Calculations on the lead zirconium hafnium oxide Pb₂ZrHfO₆ (P4mm) with DFT-PBE yield a softest optical mode frequency at q = 0 (negative if unstable) of -52.63 cm^-1, an average high-frequency dielectric constant of 6.005, a direction-averaged n(0) of 2.450 and a birefringence (ne − no) of -0.076. With DFT (LDA), we obtain for BaCd2CSe (P3m1) a theoretical VBM–CBM gap of 0.16 eV. With DFT-r2SCAN, we obtain for AlC₄SiTi₆ (P6̄m2) (+3% (0001) biaxial strain) (remark: doubtful: the average over energy may be far from the value at the Fermi level itself, and can even change the other way) an electronic density of states near the Fermi level (within about 0.4 eV) of 0.302 states/eV per atom. Calculations on InO₃P (R32) with HSEsol yield a theoretical VBM–CBM gap of 1.80 eV. Calculations on Li4Co3OF8 (Cm) (+2% biaxial strain in the (100) plane) with DFT-HSE06 yield a net spin moment of 0.56 μ_B/atom. With DFT-r2SCAN, we obtain for intermetallic Cr₃Co₃Ir₂ (P6̄m2) (-0.8% (0001) biaxial strain) an electronic density of states near the Fermi level (within about 0.2 eV) of 1.015 states/eV per atom, an energy difference ΔE with respect to the unstrained lattice of 2.976 meV atom⁻¹ and a mean in-plane stress (negative in compression) of -5.283 GPa. Calculations on a two-dimensional structure of indium sulfide InS (uniaxially strained in-plane by +1.5%, normal to a shortest lattice vector) with HSE06@PBE yield a theoretical VBM–CBM gap of 2.30 eV. With DFT-PBE, we obtain for the scandium indium gallium nitride Sc₂InGaN₄ (Pmm2) a volume of 11.6 Å3/atom. With PET-OMAD-S (machine-learned potential), we obtain for the indium aluminum arsenide In₇AlAs₈ (Pmm2) a volume of 27.5 Å3/atom. Calculations on intermetallic PdPtSn₂ (Pmn2₁) with SCAN (remark: doubtful: it includes the strain energy of another functional's geometry) yield a ΔHf of -0.59 eV atom⁻¹. Calculations on intermetallic WTaNbMo₃ (Cmm2) with DFT (LDA) yield a volume of 15.8 Å3/atom. Calculations on TaP (I41md) with PET-OMat-S (machine-learned potential) yield a Hill shear modulus of 116.5 GPa, a Young's modulus E in the Hill approximation of 294.4 GPa, an E − E(WC-type) of -3.73 meV atom⁻¹, a VRH Poisson's ratio of 0.263, a longitudinal wave velocity of the polycrystalline aggregate of 5.732 km s⁻¹ and a polycrystalline shear wave velocity of 3.249 km s⁻¹. Calculations on intermetallic Ni₂Cu (I4/mmm) (+1% (001) biaxial strain) with DFT-PBEsol yield a strain perpendicular to the (001) plane of -1.348 %. With DFT-PBEsol, we obtain for the iron titanium sulfide FeTi₂S₄ (C2/m) (+3% (001) biaxial strain) a largest S–ligand distance in the first coordination shell of 2.480 angstrom and a strain perpendicular to the (001) plane of -1.750 %. With HSE06@PBE, we obtain for the cesium rubidium hydride CsRb₃H₄ (Pm3̄m) (uniaxial [110] strain of +1.5%, laterally clamped) a theoretical VBM–CBM gap of 3.37 eV. Calculations on trigonal Te (P3₁21) with SevenNet-0 (machine-learned potential) (remark: doubtful: it relaxed to a cell whose proportions differ from the given one's by over 8%) yield a Hill shear modulus of 3.38 GPa, a Young's modulus E in the Hill approximation of 7.14 GPa, a c11 of 16.42 GPa, a c12 of 4.19 GPa, a c13 of 0.50 GPa and a c33 of 0.50 GPa. When Te (P3121) is measured, the shear modulus is 16 GPa (trigonal), the Young's modulus is 43 GPa (trigonal), the C11 is 32.8 GPa (trigonal, adiabatic), the C12 is 9 GPa (single crystal, 293 K, ultrasonic), the C13 is 24.9 GPa (trigonal, single crystal, constant electric field) and the C33 is 70.8 GPa (trigonal, single crystal, 298 K). Calculations on Cd₅S₂Se₈Zn₅ (Cm) with Stillinger-Weber (force field) yield a volume of 24.5 Å3/atom. Calculations on the niobium chromium phosphide NbCrP (Pnma) with DFT-PBEsol (remark: doubtful: it includes the strain energy of another functional's geometry) yield a ΔHf of -0.78 eV atom⁻¹. With HSE06@PBE, we obtain for the calcium lanthanum sulfide CaLa₂S₄ (I4̄2d) (-1% (001) biaxial strain) a theoretical VBM–CBM gap of 3.04 eV. Experimentally, unstrained CaLa2S4 (Th3P4 type, I-43d) has a band gap of 2.7 eV (powder). With DFT-r2SCAN, we obtain for AlAs₅Ga₆P₂ (R3m) (+2% uniaxial strain parallel to [0001]) an a of 3.952 angstrom, a c-axis lattice parameter of 69.32 angstrom, a mass per unit volume of 4.686 g/cm^3, a mean nearest-neighbor separation of 2.423 angstrom, a minimum first-shell distance around As of 2.441 angstrom and a largest As–ligand distance in the first coordination shell of 2.485 angstrom. Calculations on wurtzite CdS (P6₃mc) (+0.75% (0001) biaxial strain) with DFT-PBE yield a volume of 26.4 Å3/atom. Experimentally, unstrained CdS (P63mc) has a volume of 25.12 Å³/atom (diffraction). Calculations on the hafnium zirconium oxide HfZrO₄ (Pc) (-1.5% (001) biaxial strain) with DFT-PBE yield a largest Zr–ligand distance in the first coordination shell of 2.295 angstrom and a strain perpendicular to the (001) plane of 1.445 %. Calculations on K (R-3m) with DFT-PBE yield an electronic density of states near the Fermi level (within about 0.2 eV) of 0.803 states/eV per atom and an energy relative to the body-centred cubic (bcc) structure of -4.21 meV atom⁻¹. With PBE+U, we obtain for the silver nickel vanadium fluoride AgNiVF₆ (P321) a ΔHf of -2.40 eV atom⁻¹.